First-principles data

As measured, Li2AuGa (F-43m) at ambient pressure has a = 6.188 Å. Li₂AuGa [#216] (at 15 GPa) was studied in r2SCAN, where its unit-cell edge length a equals 5.870 Å, its ρ_calc equals 9.214 g cm⁻³, its nearest-neighbor distance averaged over all atoms equals 2.542 Å, its shortest Ga–neighbor distance in the first coordination shell equals 2.542 Å, its maximum first-shell Ga–neighbour separation r_max equals 2.542 Å and its change in cell volume equals -13.97 %. SrBaHf₂O₆ [#123] was studied in PBEsol, where its unit-cell edge length a equals 4.133 Å, its unit-cell edge length c equals 8.266 Å, its ρ_calc equals 7.971 g cm⁻³ and its nearest-neighbor distance averaged over all atoms equals 2.229 Å. Within r2SCAN, GeSiN₂O [#8] (-0.75% biaxial strain in the (100) plane) is found to have a mh* (harmonic average over directions) of 1.805 m_0, an E(ε) − E(0) of 1.612 meV atom⁻¹ and a mean biaxial stress (tension positive) of -2.376 GPa. SiSn [Fm-3m] (+1.5% biaxial strain in the (001) plane) was studied in GFN1-xTB (tight binding) (remark: without LO-TO splitting), where its maximum zone-center phonon frequency (no LO-TO splitting) equals 316 cm^-1. Within PBEsol, Mg2Zn3O5 [I-4m2] is found to have a mh* (harmonic average over directions) of 0.888 m_0. Within PBEsol, scheelite-type zirconium germanate (+2.4% biaxial strain in the (110) plane) is found to have a calculated direct band gap of 3.924 eV. Within SevenNet-l3i5 (machine-learned potential), Hf2SnSiO8 [I-4m2] (+1% biaxial strain in the (100) plane) is found to have an E(ε) − E(0) of 3.177 meV atom⁻¹ and a mean biaxial stress (tension positive) of 4.054 GPa. As measured, GaN (P63mc) has a highest zone-centre phonon of 692 cm⁻¹ (300 K, inelastic x-ray scattering). Within PBE, α-gallium nitride (remark: without LO-TO splitting) is found to have a maximum zone-center phonon frequency (no LO-TO splitting) of 653 cm^-1. K₂V₅O₁₃ [#107] was studied in PBE+U, where its E_form equals -2.39 eV atom⁻¹. Within HSE06, a sheet of WMo2S6 (+3.6% biaxial strain in its plane) is found to have an electron affinity of 4.79 eV. NiAl2 [Fm-3m] was studied in MS2, where its density of electronic states g(E) within roughly 0.2 eV on either side of the Fermi level equals 0.421 states/eV per atom and its Fermi velocity averaged over the Fermi surface equals 9.153 10⁵ m/s. Within MACE-MPA-0 (machine-learned potential), CrVCN [#123] is found to have an arithmetic mean of the Voigt and Reuss shear moduli of 143.4 GPa, a Hill-averaged Young's modulus of 368.0 GPa, a stiffness matrix element C11 of 479.4 GPa, a stiffness matrix element C12 of 240.3 GPa, a stiffness matrix element C13 of 122.5 GPa and a stiffness matrix element C33 of 611.8 GPa. CSi₅ [#156] was studied in PET-OMat-S (machine-learned potential), where its atomic volume equals 16.9 Å³ per atom. Within PBEsol, TiVO₄ [#119] (+2.4% biaxial strain in the (110) plane) is found to have an atomic volume of 11.2 Å³ per atom. A two-dimensional (2D) nanosheet of BiSbSeTe₂ was studied in GLLB-SC, where its average electron effective mass equals 0.11 m_0. Within LDA, a two-dimensional (2D) nanosheet of In₂S₃ (indium sulfide) is found to have an ionization potential (IP) of 6.08 eV.